Calculated properties

CsTa3O6(SeO3)2 in P-3m1 by r2SCAN+rVV10 -> formation energy per atom -2.35 eV/atom
chalcopyrite MgSiP2 in I-42d by MS2 -> formation energy per atom -0.51 eV/atom
Nb2AlC MAX phase in P63/mmc by optB88-vdW (remark: the same as without the splitting, since it is a metal in optB88-vdW) -> maximum phonon frequency at Γ with the non-analytical term correction 624 cm^-1
Ta3N5 in Cmcm by optB86b-vdW -> volume per atom 12.8 A^3/atom [experiment: volume 12.82 Å³/atom (diffraction)]
ZnSb2O6 in P42/mnm, on the r2SCAN structure by r2SCAN with spin-orbit coupling -> calculated band gap 1.66 eV [experiment: band gap 3.31 eV (single crystal, 295 K, UV-vis absorption edge)]
rock-salt KF by B3LYP -> Debye characteristic temperature 332 K [experiment: Debye temperature 336 K (measured at about half the Debye temperature)]
A15 Nb3Al by r2SCAN-L -> site-resolved spin magnetic moment of Nb 0.00 μB
RbCoF3 in Pm-3m by PBE0 -> calculated band gap 5.93 eV